Lattice constant a, by material and method

### Li2AuTl (F-43m)
| source | value | notes |
|---|---|---|
| experiment | 6.549 Å | diffraction |
| PBEsol | 6.533 Å | calculated |

### C11b MoGe2
| source | value | notes |
|---|---|---|
| experiment | 3.313 Å | β, X-ray diffraction |
| experiment | 3.31 Å | MoSi2 type, high-temperature phase |
| PBEsol | 3.297 Å | calculated |
| PBE | 3.334 Å | calculated |
| r2SCAN | 3.319 Å | calculated |

### NaScS2 (R-3m)
| source | value | notes |
|---|---|---|
| experiment | 3.751 Å | powder diffraction |
| PBEsol | 3.723 Å | calculated |
| r2SCAN | 3.76 Å | calculated |
| HSE06 | 3.755 Å | calculated |

### KRh2As2 (I4/mmm)
| source | value | notes |
|---|---|---|
| experiment | 3.987 Å | ThCr2Si2 type, X-ray diffraction |
| r2SCAN | 3.997 Å | calculated |